Computed values

NbWMo2S8 (No. 25), (010)-plane biaxial strain: -3%, cell clamped out of plane | r2SCAN+D3(BJ) | mean distance to the nearest neighbour: 2.390 Å | shortest distance from S to its first shell of neighbours: 2.384 Å | longest distance from S to its first shell of neighbours: 2.429 Å
TiSn3S8 (No. 166) | LAK (remark: doubtful: it includes the strain energy of another functional's geometry) | energy of formation: -0.72 eV/atom
CdAs2 (No. 98) | PBEsol+D3(BJ) | calculated band gap: 0.23 eV; vs experiment: band gap = 1.0 eV (298 K)
K3Cu3As2 (No. 166) | LDA | hole mass (harmonic mean over directions): 0.612 m_e
C15 KBi2, biaxial ε_∥ = +3.6%, (001) plane | r²SCAN (remark: doubtful: the k-mesh, or the interpolation on it, may be too coarse) | energy relative to the unstrained cell: 3.829 meV/atom | mean in-plane stress, positive in tension: 0.966 GPa
Ta4Ru2C3N3 (No. 189) | PBEsol | volume: 10.5 Å³/atom
LaYAl2O6 (No. 155), at a pressure of 8 GPa | PBE | volume: 10.4 Å³/atom
Al2AsP (No. 115), uniaxial [110] strain of -1.5% | HSE06 | calculated smallest direct gap: 2.208 eV
PtIrGe2 (No. 26), biaxial ε_∥ = +1.6%, (001) plane | TPSS | volume: 16.4 Å³/atom
BaBiO2I (No. 63) | PBEsol | volume: 24.5 Å³/atom; vs experiment: volume = 24.69 Å³/atom (diffraction)
CdCl2, sheet | HSE06 | ionization energy: 8.89 eV
Hf3Ti2N5 (No. 166) | PBE | calculated band gap: 0.00 eV